First-principles data

| compound | symmetry | system | experiment | functional | result |
|---|---|---|---|---|---|
| AsTe | Fm-3m | - | - | PBEsol | ρ_ph(300 K) along the most conductive axis 9.92 micro-ohm cm; ρ_max/ρ_min over crystal directions 1.00; electron-phonon resistivity at 77 K in the Ziman approximation 1.97 micro-ohm cm; temperature coefficient of the phonon-limited resistivity at 300 K 0.346 % per K; Drude relaxation time at 300 K 3.8 fs; plasma frequency (PBEsol) 11.47 eV |
| B2 PdBe | No. 221 | - | - | PBEsol | ρ_ph(300 K) along the most conductive axis 9.57 micro-ohm cm; ρ_max/ρ_min over crystal directions 1.00; electron-phonon resistivity at 77 K in the Ziman approximation 1.18 micro-ohm cm; temperature coefficient of the phonon-limited resistivity at 300 K 0.408 % per K; Drude relaxation time at 300 K 10.1 fs; plasma frequency (PBEsol) 7.11 eV |
| Sc5Ti3N8 | No. 166 | - | - | r2SCAN | ρ_ph(300 K) along the most conductive axis 15.57 micro-ohm cm |
| Sr2Pd2Zn15 | No. 166 | - | - | r2SCAN | ρ_ph(300 K) along the most conductive axis 17.18 micro-ohm cm; ρ_max/ρ_min over crystal directions 1.94; phonon contribution to the resistivity at 77 K (Ziman formula, r2SCAN meta-GGA) 4.81 micro-ohm cm; r2SCAN relative temperature coefficient of the electron-phonon resistivity, d(ln ρ)/dT, at 300 K 0.350 % per K; r2SCAN Drude scattering time τ at 300 K 11.3 fs; r2SCAN plasma frequency 4.14 eV |
| La3Pd4 | No. 148 | - | - | r2SCAN | ρ_ph(300 K) along the most conductive axis 55.19 micro-ohm cm |
| Ho2Cu4As5 | I4/mmm | - | - | r2SCAN | ρ_ph(300 K) along the most conductive axis 22.64 micro-ohm cm |
| WC-type NbN | P-6m2 | - | NbN (Fm-3m): plasma energy 7.17 eV (film, 295 K, Drude-Lorentz fit to published optical spectra) | PBEsol | ρ_ph(300 K) along the most conductive axis 27.55 micro-ohm cm; ρ_max/ρ_min over crystal directions 1.40; electron-phonon resistivity at 77 K in the Ziman approximation 2.02 micro-ohm cm; temperature coefficient of the phonon-limited resistivity at 300 K 0.511 % per K; Drude relaxation time at 300 K 56.9 fs; plasma frequency (PBEsol) 1.68 eV |
| ScMg2Rh3 | No. 123 | spin-orbit: if heavy | - | r2SCAN | ρ_ph(300 K) along the most conductive axis 4.29 micro-ohm cm; ρ_max/ρ_min over crystal directions 1.05; phonon-limited resistivity at 77 K from the Ziman formula (r2SCAN, including any spin-orbit correction) 0.71 micro-ohm cm; phonon-limited TCR at 300 K (r2SCAN, including any SOC correction) 0.363 % per K; r2SCAN Drude scattering time τ of electrons at 300 K, including any SOC correction 30.5 fs; r2SCAN plasma energy including any spin-orbit correction 6.02 eV |
| Ba2NiSi3 | P-62m | - | - | r2SCAN | ρ_ph(300 K) along the most conductive axis 20.66 micro-ohm cm |
| ScMg8 | No. 63 | spin-orbit: if heavy | - | r2SCAN | ρ_ph(300 K) along the most conductive axis 15.40 micro-ohm cm; ρ_max/ρ_min over crystal directions 1.13; phonon-limited resistivity at 77 K from the Ziman formula (r2SCAN, including any spin-orbit correction) 2.14 micro-ohm cm; phonon-limited TCR at 300 K (r2SCAN, including any SOC correction) 0.374 % per K; r2SCAN Drude scattering time τ of electrons at 300 K, including any SOC correction 17.8 fs; r2SCAN plasma energy including any spin-orbit correction 4.09 eV |
| Nb3ZnC | No. 63 | - | - | r2SCAN | ρ_ph(300 K) along the most conductive axis 34.47 micro-ohm cm |
| Er2Pd3In | No. 164 | - | - | r2SCAN | ρ_ph(300 K) along the most conductive axis 27.36 micro-ohm cm |
| V4C3 | No. 65 | - | - | PBEsol | ρ_ph(300 K) along the most conductive axis 16.76 micro-ohm cm; ρ_max/ρ_min over crystal directions 2.34; electron-phonon resistivity at 77 K in the Ziman approximation 1.37 micro-ohm cm; temperature coefficient of the phonon-limited resistivity at 300 K 0.477 % per K; Drude relaxation time at 300 K 12.3 fs; plasma frequency (PBEsol) 4.02 eV |
| Zr8ON2 | No. 12 | - | - | r2SCAN | ρ_ph(300 K) along the most conductive axis 56.89 micro-ohm cm; ρ_max/ρ_min over crystal directions 1.51; phonon contribution to the resistivity at 77 K (Ziman formula, r2SCAN meta-GGA) 9.02 micro-ohm cm; r2SCAN relative temperature coefficient of the electron-phonon resistivity, d(ln ρ)/dT, at 300 K 0.386 % per K; r2SCAN Drude scattering time τ at 300 K 12.1 fs; r2SCAN plasma frequency 2.42 eV |
| La2YO3 | No. 164 | - | - | r2SCAN | ρ_ph(300 K) along the most conductive axis 48.75 micro-ohm cm |
| In4AsSe3 | No. 139 | - | - | r2SCAN | ρ_ph(300 K) along the most conductive axis 24.57 micro-ohm cm |
| LaSc4Pd5 | No. 123 | - | - | r2SCAN | ρ_ph(300 K) along the most conductive axis 13.22 micro-ohm cm |
| RbSc3Se4 | P63/mmc | - | - | r2SCAN | ρ_ph(300 K) along the most conductive axis 100.11 micro-ohm cm |